Simulation summary

We ran PET-OMAD-S (machine-learned potential) on a (11-20)-oriented surface of Zr2WVC4 in R3m, No. 160 (7.9 Å film) and found that its surface energy σ is 3.06 J/m².
We ran HSE on a Cl_O center (site 3 of 4) in Cu3Nb2O8 in P-1, No. 2 (6.25% Cl) (remark: not the ground state; doubtful: the run may have ended in a false, metastable or unconverged electronic or spin state) and found that its theoretical largest energy gap near the Fermi level is 2.284 eV and its theoretical ε(lowest unoccupied) − ε(highest occupied) is 0.000 eV. Experiment gives Cu3Nb2O8 (P-1) a band gap of 2.5 eV (film, 145 nm, 295 K, UV-vis absorption edge).